Computed values

With PBE+D3(BJ), we obtain for PtHfS₂Se₂ in P2/m, monoclinic a lowest zone-centre optic mode frequency (negative when imaginary) of -90.30 cm⁻¹. Calculations on Hf2Si2SeS in P4mm (+1.5% uniaxial strain along [001], other dimensions held) with MACE-MPA-0 (machine-learned potential) yield a lowest zone-centre optic mode frequency (negative when imaginary) of 89.31 cm⁻¹. With r2SCAN meta-GGA, we obtain for GaIn₂Sb₃ in P3m1, trigonal a lowest zone-centre optic mode frequency (negative when imaginary) of 35.92 cm⁻¹. With PET-OMat-S (machine-learned potential), we obtain for Co4HfZrSi4 in Cmmm a lowest zone-centre optic mode frequency (negative when imaginary) of 98.35 cm⁻¹. With SevenNet-l3i5 (machine-learned potential), we obtain for MgScCH in P4/mmm a lowest zone-centre optic mode frequency (negative when imaginary) of -59.03 cm⁻¹. Experimentally, Al0.5Ga0.5N (alloy, P63mc) has an electronic permittivity of 4.4 (film, in the basal plane, infrared ellipsometry). Calculations on GaAlN2 in R-3m with GGA-PBEsol yield a lowest zone-centre optic mode frequency (negative when imaginary) of 194.6 cm⁻¹, a one-third of the trace of the high-frequency dielectric tensor of 6.321, a n_avg (long-wavelength limit, mean over directions) of 2.514 and a refractive index difference ne − no of 0.012. Calculations on MoW₂N₃ in P6̄m2, hexagonal ((0001)-plane biaxial strain: -1%) with GGA-PBEsol yield a lowest zone-centre optic mode frequency (negative when imaginary) of 88.92 cm⁻¹. Calculations on Hf₂AlKO₆ in Amm2, orthorhombic with MACE-MPA-0 (machine-learned potential) yield a lowest zone-centre optic mode frequency (negative when imaginary) of 63.77 cm⁻¹.